Simulation summary

formula  space group  case  experiment  theory  remark  result
PtPdGeSi  Pm  neutral Ge vacancy (next to 4 Pd, 2 Pt and 2 Si), 32-atom cell  -  r²SCAN  -  electronic density of states near the Fermi level (within about 0.4 eV) 0.229 states/eV per atom
germanium (Ge)  -  -  Poisson's ratio 0.207 (isotropic average of measured elastic constants), longitudinal speed of sound 5.41 km/s, transverse speed of sound 3.2 km/s (cubic), Debye temperature 362 K  GFN1-xTB (tight binding)  -  Poisson's ratio (Voigt–Reuss–Hill average) 0.296; longitudinal wave velocity of the polycrystalline aggregate 4.785 km/s; shear sound speed (polycrystalline) 2.577 km/s; Debye temperature (elastic) 295.4 K
Al₂ScGaO₆  Imm2  P on the O site (P_{O}) (next to 2 Al and 1 Sc), substitution level 1/24  -  GGA-PBEsol  -  calculated highest occupied to lowest unoccupied eigenvalue gap 0.393 eV
Ti2Sn  P63/mmc  (11-20) surface, 7.0 Å film  -  GGA-PBEsol  -  electron work function 4.34 eV
BaSnGe2  Cmcm  -  -  LDA  -  electronic density of states near the Fermi level (within about 0.4 eV) 0.356 states/eV per atom; energy relative to the composition-weighted average of BaSn₃ and BaGe₃ in their P63/mmc forms 30.55 meV per atom
Al₃In₃AsPSb₄  Cm  -  -  GGA-PBE  -  formation enthalpy -0.15 eV atom⁻¹
TiSnGe4O12  C2  -  -  r²SCAN  -  density ρ 4.529 g cm⁻³; average nearest-neighbor distance 1.764 angstrom; lattice constant a 10.04 angstrom; b 8.990 angstrom; cell parameter along the c axis 5.598 angstrom; angle between the a and c axes of the conventional cell 109.7 degrees
CaSrAsI  Pmm2  at a (001) biaxial strain of +1%, indices referred to the ordered structure's axes  -  HSEsol  -  calculated maximum bandgap in the neighbourhood of the Fermi energy 1.267 eV; calculated highest occupied to lowest unoccupied eigenvalue gap 1.267 eV
ordered LiTa₀.₅Nb₀.₅O₃  R3̄  (112̄0) surface, t_film = 10.4 Å  -  HSE06@PBE  doubtful: the cells may differ in a second way, such as a distortion that only some of them made, so their differences needn't come from the stated change  CBM depth below vacuum 2.88 eV
ordered Ga₀.₇₅Al₀.₂₅P₀.₅As₀.₅  R3m  -  -  HSE06+D3(BJ)  -  calculated bandgap 2.05 eV
LaBa₂SbO₆  C2/m  (010) surface, t_film = 9.1 Å  -  PBE0@PBE  -  CBM depth below vacuum 2.37 eV
HgZnS2  P3m1  -  -  GGA-PBEsol  -  lattice constant a 3.948 angstrom; cell parameter along the c axis 19.75 angstrom
silica (SiO₂)  Cc  (010) surface, t_film = 13.2 Å  -  GGA-PBE  -  average nearest-neighbor distance 1.593 angstrom; slab thickness between the outermost nuclei 12.12 angstrom; min. internuclear distance 1.535 angstrom
Cd2P3I  C2/c  (001) surface, 7.4 Å film  -  PBE+D3(BJ)  -  valence band maximum below the vacuum level 4.76 eV
PdNa₂C₂  P3̄m1  B on the C site (B_{C}), substitution level 1/12  -  GGA-PBE  -  calculated highest occupied to lowest unoccupied eigenvalue gap 0.000 eV
tungsten ditelluride (WTe₂)  -  neutral Te vacancy defect (Vac_{Te}) in a sheet, cell size N_atoms = 36  -  LDA  doubtful  CBM depth below vacuum 3.86 eV
TiZrHfN₃  Imm2  (010) surface, t_film = 9.0 Å  -  GGA-PBE  -  electronic density of states near the Fermi level (within about 0.2 eV) 0.472 states/eV per atom
CdZnPF  P-6m2  (11-20) surface, 6.1 Å film  -  revPBE  -  CBM depth below vacuum 4.02 eV
Pb₂Ru  P4₂/mnm  (100) surface, t_film = 6.7 Å  -  PW91  -  electronic density of states near the Fermi level (within about 0.2 eV) 0.570 states/eV per atom
Sc4AlN5  Immm  (010) surface, 4.4 Å film  -  GGA-PBEsol  -  CBM depth below vacuum 2.86 eV
ZrHf₂BC₂  P3m1  Nb on the Zr site (Nb_{Zr}), substitution level 1/4  -  vdW-DF2  doubtful: it includes the strain energy of another functional's geometry  energy of substitution 0.15 eV
ordered CdTe₀.₁₂₅Se₀.₈₇₅  P3m1  -  -  HSE03  -  calculated bandgap 1.19 eV
rutile tungsten dioxide  P4₂/mnm  -  WO2 (P21/c): volume 11.09 Å³/atom (diffraction)  r²SCAN  -  cell volume per atom 11.0 Å³ per atom
WNbSi₄  C2/m  (100) surface, t_film = 12.1 Å  -  GGA-PBE  -  electron work function 4.26 eV
cobalt (Co)  -  thin film exposing the (110) face, approximately 8 Å thick  -  PBE+rVV10L  -  electron work function 4.46 eV
SnGe  P63/mmc  (11-20) surface, 4.1 Å film  -  GGA-PBE  -  electronic density of states near the Fermi level (within about 0.2 eV) 0.620 states/eV per atom
rhombohedral Bi2Se3  R-3m  sheet, 1 layer  -  PBE0@PBE  -  valence band maximum below the vacuum level 6.63 eV
Pt₃Mg₂O₈  R3̄m  (0001) surface, t_film = 4.8 Å  -  HSE06@PBE  -  CBM depth below vacuum 2.31 eV
lithium orthogermanate (Li₄GeO₄)  Cmcm  vanadium on the Ge site, substitution level 1/4  -  revTPSS  -  total spin magnetic moment of the cell 1 Bohr magnetons; highest spin magnetic moment among all atomic sites 0.865 Bohr magnetons
SnGeSiN₄  Pm  Bi on the Si site (Bi_{Si}) (site 2 of 2), substitution level 1/4  -  GGA-PBEsol  -  lattice constant a 8.299 angstrom; b 3.206 angstrom; cell parameter along the c axis 8.235 angstrom; mean dopant-site bond length (CN = 4) 2.171 angstrom; relative change in volume per atom 5.824 %
MoSi2-type CuHf₂  I4/mmm  (110) surface, t_film = 11.0 Å  -  LDA  -  electron work function 4.19 eV
1T-hafnium disulfide  P3̄m1  Lu on the Hf site (Lu_{Hf}), (0001)-oriented, in-plane biaxial strain of +3%, 1 of 9 sites doped  -  MACE-MPA-0+D3(BJ) (machine-learned potential)  -  energy of substitution -0.36 eV